First-principles data

[DFT (LDA)] SbVS₄ in P6₃/mmc, no spin (remark: doubtful: it includes the strain energy of another functional's geometry): energy difference E − E_FM (reference initialized as FM) = 22.02 meV per V atom
[PET-OMat-S (machine-learned potential)] HfMoN₂ in P6̄: lowest Γ-point phonon frequency excluding acoustic modes (imaginary reported as negative) = 132.0 cm-1
[r2SCAN+rVV10] HfPt₃Si₄ in Pm: atomic volume = 15.9 Å3/atom
[DFT (LDA)] WTeO₆ in P4mm (remark: doubtful): reciprocal of the direction-averaged inverse hole effective mass = 1.394 m₀
[DFT-PBE] PtGe in F4̄3m: atomic volume = 22.3 Å3/atom; vs measured: PtGe (Pnma): volume = 16.08 Å³/atom (diffraction)
[SevenNet-0 (machine-learned potential)] B2 RuAl in Pm3̄m: enthalpy of formation = -0.69 eV/atom; vs measured: formation enthalpy = -0.643 eV per atom (give or take 0.017, by direct synthesis calorimetry)
[DFT-PBE] beta-FeB, +2.25% uniaxial strain along [010], other dimensions held: D(E) averaged from about 0.2 eV below to about 0.2 eV above E_F = 0.824 states/eV per atom, spin polarisation near the Fermi level = -70.26 %, largest single-site spin moment (m_max) = 1.244 μ_B, σ_uniaxial (tensile > 0) = 9.339 GPa; vs measured: unstrained FeB (Pnma): ordered moment = 1.1 μB (for Fe, 4 K, magnetisation)
[DFT-PBEsol] SnSi3 in P-4m2 (remark: doubtful: the gap is so narrow that the bands may be crossed or inverted): theoretical energy band gap = 0.09 eV
[revTPSS] LaBiAl₂O₆ in P4₂/mcm (remark: doubtful: it includes the strain energy of another functional's geometry): enthalpy of formation = -2.78 eV/atom
[DFT-PBEsol] NbMoAl₄ in F222, at 5 GPa: D(E) averaged from about 0.2 eV below to about 0.2 eV above E_F = 0.803 states/eV per atom
[PBE+U] CrAl3O6 in R3: net magnetic moment μ = 0.30 Bohr magnetons per atom
[hybrid DFT (HSE06)] HfWO₅ in Pmc2₁: theoretical energy band gap = 1.90 eV
[DFT (LDA)] ScAl₄BN₆ in P3m1: theoretical energy band gap = 2.32 eV
[hybrid DFT (HSE06)] TiSiC₂ in P3m1, +1.6% biaxial strain in the (11-20) plane, other dimensions held: theoretical energy band gap = 1.72 eV
[DFT-PBEsol] BaTiO₃ in Amm2, +1.5% uniaxial strain along [010] (remark: without LO-TO splitting): ω_max(Γ) = 525 cm-1; vs measured: unstrained BaTiO3 (Amm2): highest zone-centre phonon = 532 cm⁻¹ (Raman scattering)
[SevenNet-0 (machine-learned potential)] SnAl₅ in C2/m (remark: doubtful: it relaxed to a cell whose proportions differ from the given one's by over 8%; without LO-TO splitting): ω_max(Γ) = 268 cm-1